DFT results

crystal	symmetry	case	functional	remark	result	measured
zinc blende GeSn	-	-	DFT-PBEsol	doubtful	density of states N(E) averaged over approximately EF ± 0.2 eV 0.045 states/eV per atom	-
beta-elemental tin	I41/amd	at p = 3 GPa	DFT-PBEsol	-	density of states N(E) averaged over approximately EF ± 0.2 eV 0.443 states/eV per atom; mean magnitude of the group velocity on the Fermi surface 13.30 10⁵ m/s	-
titanium trialuminide	Cmmm	-	DFT-PBE	-	density of states N(E) averaged over approximately EF ± 0.2 eV 0.550 states/eV per atom; mean magnitude of the group velocity on the Fermi surface 4.450 10⁵ m/s	-
CoSn	Pm-3m	-	DFT (r2SCAN)	-	density of states N(E) averaged over approximately EF ± 0.2 eV 0.292 states/eV per atom; spin polarisation near the Fermi level 40.36 %; largest atomic spin magnetic moment 1.108 Bohr magnetons; ħω_p (directional average) 5.211 eV; orientation-averaged ρλ product 15.08 10⁻¹⁶ Ω m²	-
TaTiRu2	P4/mmm	-	r2SCAN+rVV10	-	density of states N(E) averaged over approximately EF ± 0.2 eV 0.720 states/eV per atom; mean magnitude of the group velocity on the Fermi surface 3.374 10⁵ m/s	-
AlB2-type TaB2	P6/mmm	-	DFT-PBE	-	density of states N(E) averaged over approximately EF ± 0.2 eV 0.338 states/eV per atom; mean magnitude of the group velocity on the Fermi surface 8.604 10⁵ m/s; ħω_p (directional average) 9.030 eV; in-plane Drude plasma frequency 8.908 eV; bare c-axis plasma frequency ωp,c 9.271 eV; orientation-averaged ρλ product 5.802 10⁻¹⁶ Ω m²	-
WMo2	I4/mmm	on the lattice of TiMo2	DFT (r2SCAN)	-	density of states N(E) averaged over approximately EF ± 0.2 eV 0.521 states/eV per atom; mean magnitude of the group velocity on the Fermi surface 7.482 10⁵ m/s; ħω_p (directional average) 7.925 eV; in-plane Drude plasma frequency 7.944 eV; bare c-axis plasma frequency ωp,c 7.887 eV; orientation-averaged ρλ product 7.155 10⁻¹⁶ Ω m²	-
CMoSiW	P3m1	-	DFT-PBEsol	-	density of states N(E) averaged over approximately EF ± 0.2 eV 0.344 states/eV per atom; mean magnitude of the group velocity on the Fermi surface 4.468 10⁵ m/s; modulus of rigidity (Hill average) 170.6 GPa; Hill-averaged Young's modulus 427.3 GPa; elastic constant C11 446.8 GPa; elastic constant C12 180.5 GPa	-
fcc platinum	-	-	WC	-	density of states N(E) averaged over approximately EF ± 0.2 eV 1.801 states/eV per atom; mean magnitude of the group velocity on the Fermi surface 4.281 10⁵ m/s; ħω_p (directional average) 8.761 eV; orientation-averaged ρλ product 3.491 10⁻¹⁶ Ω m²	plasma energy = 5.1 eV
HfMoN	P3m1	-	DFT-PBEsol	-	density of states N(E) averaged over approximately EF ± 0.2 eV 0.304 states/eV per atom; mean magnitude of the group velocity on the Fermi surface 5.825 10⁵ m/s; modulus of rigidity (Hill average) 127.6 GPa; Hill-averaged Young's modulus 325.1 GPa; elastic constant C11 442.2 GPa; elastic constant C12 114.1 GPa	-
rock salt zirconium(III) nitride	Fm-3m	at p = 2.5 GPa	DFT-PBEsol	-	density of states N(E) averaged over approximately EF ± 0.2 eV 0.321 states/eV per atom; mean magnitude of the group velocity on the Fermi surface 10.50 10⁵ m/s; modulus of rigidity (Hill average) 161.5 GPa; Hill-averaged Young's modulus 406.5 GPa; elastic constant C11 608.1 GPa; elastic constant C12 117.2 GPa	ZrN (Fm-3m) at ambient pressure: shear modulus = 160 GPa, C12 = 88 GPa (295 K, neutron scattering); ZrN (cubic, Fm-3m) at ambient pressure: Young's modulus = 500 GPa; ZrN (rock salt, Fm-3m) at ambient pressure: C11 = 471 GPa
RuCu2Al intermetallic	F-43m	-	DFT (LDA)	doubtful	density of states N(E) averaged over approximately EF ± 0.2 eV 0.362 states/eV per atom	-
face-centered tetragonal indium metal	-	(001) in-plane biaxial strain of +1.5%, no out-of-plane cell relaxation	DFT-PBEsol	-	density of states N(E) averaged over approximately EF ± 0.2 eV 0.459 states/eV per atom; mean magnitude of the group velocity on the Fermi surface 14.78 10⁵ m/s; ħω_p (directional average) 10.40 eV; in-plane Drude plasma frequency 10.52 eV; bare c-axis plasma frequency ωp,c 10.16 eV; orientation-averaged ρλ product 7.189 10⁻¹⁶ Ω m²	unstrained In (I4/mmm): plasma energy = 10.9 eV (unrestricted Drude plus two-Lorentz fit)
ZrNi2Si2 (zirconium nickel silicide)	I4/mmm	-	DFT (LDA)	-	density of states N(E) averaged over approximately EF ± 0.2 eV 0.566 states/eV per atom	-
B1 hafnium(III) nitride	-	at p = 6 GPa	DFT-PBEsol	-	density of states N(E) averaged over approximately EF ± 0.2 eV 0.292 states/eV per atom; mean magnitude of the group velocity on the Fermi surface 11.26 10⁵ m/s; modulus of rigidity (Hill average) 182.1 GPa; Hill-averaged Young's modulus 459.1 GPa; elastic constant C11 717.4 GPa; elastic constant C12 120.5 GPa	HfN (Fm-3m) at ambient pressure: C12 = 119 GPa (295 K, neutron scattering); HfN (NaCl type, Fm-3m) at ambient pressure: Young's modulus = 464 GPa; HfN (cubic, Fm-3m) at ambient pressure: shear modulus = 202 GPa; HfN (rock salt, Fm-3m) at ambient pressure: C11 = 679 GPa
Pd	Fm-3m	-	DFT-PBEsol	-	density of states N(E) averaged over approximately EF ± 0.2 eV 2.126 states/eV per atom; mean magnitude of the group velocity on the Fermi surface 3.001 10⁵ m/s; ħω_p (directional average) 7.493 eV; orientation-averaged ρλ product 4.075 10⁻¹⁶ Ω m²	plasma energy = 5.5 eV
LiCu2Si (lithium copper silicide)	Fm-3m	-	DFT (r2SCAN)	-	density of states N(E) averaged over approximately EF ± 0.2 eV 0.217 states/eV per atom; mean magnitude of the group velocity on the Fermi surface 10.98 10⁵ m/s	-
TiRu2Al intermetallic	Fm-3m	lattice fixed to that of TiNi2Al	optB88-vdW	-	density of states N(E) averaged over approximately EF ± 0.2 eV 0.810 states/eV per atom; mean magnitude of the group velocity on the Fermi surface 3.671 10⁵ m/s	-
SbI	P63/mmc	-	DFT (r2SCAN)	-	density of states N(E) averaged over approximately EF ± 0.2 eV 0.572 states/eV per atom	-
WHfN2 (tungsten hafnium nitride)	P-6m2	lattice fixed to that of WMoN2	RPBE	-	density of states N(E) averaged over approximately EF ± 0.2 eV 0.176 states/eV per atom; mean magnitude of the group velocity on the Fermi surface 2.856 10⁵ m/s	-
VNbC (vanadium niobium carbide)	P3m1	lattice fixed to that of TaNbC	DFT-PBEsol	-	density of states N(E) averaged over approximately EF ± 0.2 eV 0.679 states/eV per atom; modulus of rigidity (Hill average) 62.64 GPa; Hill-averaged Young's modulus 160.8 GPa; elastic constant C11 289.9 GPa; elastic constant C12 69.40 GPa; elastic constant C13 40.94 GPa	-
body-centered cubic columbium	-	-	TPSS	-	density of states N(E) averaged over approximately EF ± 0.2 eV 1.519 states/eV per atom; mean magnitude of the group velocity on the Fermi surface 5.594 10⁵ m/s	-
RuNiSi2 (ruthenium nickel silicide)	P4/mmm	-	DFT (r2SCAN)	-	density of states N(E) averaged over approximately EF ± 0.2 eV 0.300 states/eV per atom; mean magnitude of the group velocity on the Fermi surface 5.058 10⁵ m/s	-
dhcp gold	-	-	optB86b-vdW	-	density of states N(E) averaged over approximately EF ± 0.2 eV 0.295 states/eV per atom; mean magnitude of the group velocity on the Fermi surface 13.04 10⁵ m/s	-
Zr2Ga	I4/mcm	-	DFT-PBEsol	-	density of states N(E) averaged over approximately EF ± 0.2 eV 0.924 states/eV per atom; ħω_p (directional average) 4.008 eV; in-plane Drude plasma frequency 3.551 eV; bare c-axis plasma frequency ωp,c 4.794 eV; orientation-averaged ρλ product 11.97 10⁻¹⁶ Ω m²; in-plane ρ0 × λ (⊥ c) 14.54 10⁻¹⁶ Ω m²	-
ZrNi2Al intermetallic	Fm-3m	-	DFT (LDA)	-	density of states N(E) averaged over approximately EF ± 0.2 eV 0.780 states/eV per atom; mean magnitude of the group velocity on the Fermi surface 3.573 10⁵ m/s	-
NbWMo2 intermetallic	Fm-3m	-	DFT (r2SCAN)	-	density of states N(E) averaged over approximately EF ± 0.2 eV 0.466 states/eV per atom; modulus of rigidity (Hill average) 117.5 GPa; Hill-averaged Young's modulus 306.5 GPa; elastic constant C11 475.7 GPa; elastic constant C12 154.4 GPa; elastic constant C44 95.11 GPa	-
VWSi (vanadium tungsten silicide)	F-43m	-	DFT-PBE	-	density of states N(E) averaged over approximately EF ± 0.2 eV 0.738 states/eV per atom; mean magnitude of the group velocity on the Fermi surface 3.416 10⁵ m/s; spin polarisation near the Fermi level -13.12 %; largest atomic spin magnetic moment 1.373 Bohr magnetons	-
beryllium	P63/mmc	at p = 5 GPa	DFT-PBE	-	density of states N(E) averaged over approximately EF ± 0.2 eV 0.049 states/eV per atom	-
RuIrAgMo intermetallic	P3m1	-	DFT-PBEsol	-	density of states N(E) averaged over approximately EF ± 0.2 eV 0.755 states/eV per atom; mean magnitude of the group velocity on the Fermi surface 4.755 10⁵ m/s; modulus of rigidity (Hill average) 94.35 GPa; Hill-averaged Young's modulus 251.3 GPa; elastic constant C11 435.9 GPa; elastic constant C12 221.7 GPa	-
LaCu2	P6/mmm	-	PW91	-	density of states N(E) averaged over approximately EF ± 0.2 eV 0.624 states/eV per atom; mean magnitude of the group velocity on the Fermi surface 5.340 10⁵ m/s	-
HfZn2 intermetallic	Fd-3m	lattice fixed to that of HfW2	PW91	-	density of states N(E) averaged over approximately EF ± 0.2 eV 1.211 states/eV per atom	-